Benchmark for gamma-NaAsSe2 (Pc)

Band gap. Calculations give 2.04 eV with DD-r2SCANH with spin-orbit coupling, 1.34 eV with r2SCAN+rVV10, 1.80 eV with HSE and 2.10 eV with DD-RSH-CAM with spin-orbit coupling. Experiment gives 1.87 eV (gamma, monoclinic Pc, powder, 300 K, diffuse reflectance) and 1.75 eV (powder, optical absorption edge).

Volume. Calculations give 25.53 Å³/atom with r2SCAN+rVV10. Experiment gives 25.47 Å³/atom (100 K, diffraction).